{"formula": "rhombohedral ordered Mg0.5Zn0.5O", "sg": "R-3m", "xc": "rSCAN", "calculated smallest direct gap [eV]": 3.668, "experimental value": "Mg0.5Zn0.5O (alloy, P63mc): band gap = 4.5 eV (film)"}
{"formula": "trigonal ordered Cd0.5Zn0.5S", "sg": "P3m1", "case": "+3% biaxial strain in the (0001) plane, other dimensions held", "xc": "LDA", "hole mass (harmonic mean over directions) [m_e]": 0.319}
{"formula": "hexagonal CeNiPdAl3", "sg": "P63/mmc", "xc": "PBEsol", "density [g/cm³]": 6.387, "mean distance to the nearest neighbour [Å]": 2.648, "lattice constant a [Å]": 5.310, "lattice constant c [Å]": 8.224, "mean distance from the Ce site to its 18 nearest neighbours [Å]": 3.261}
{"formula": "orthorhombic Y2Sc4AlN7", "sg": "Imm2", "case": "+1% uniaxial strain along [100]", "xc": "PET-OMAD-S (machine-learned potential)", "volume [Å³/atom]": 11.8}
{"formula": "trigonal MnZn5Te6", "sg": "P3m1", "xc": "PBEsol", "remark": "doubtful: it includes the strain energy of another functional's geometry", "formation energy [eV/atom]": -0.29}
{"formula": "orthorhombic Ba2CaAs2", "sg": "Cmc21", "xc": "PBEsol", "lattice constant a [Å]": 4.711, "lattice constant b [Å]": 17.82, "lattice constant c [Å]": 8.253, "density [g/cm³]": 4.454, "mean distance to the nearest neighbour [Å]": 3.030, "shortest distance from Ca to its first shell of neighbours [Å]": 2.862}
{"formula": "RbBiSe2", "sg": "R-3m", "xc": "HSE06@PBE", "calculated band gap [eV]": 1.63}
{"formula": "WZ aluminium arsenide", "xc": "AM05", "lowest optical phonon at the zone centre (negative if imaginary) [cm⁻¹]": 69.73}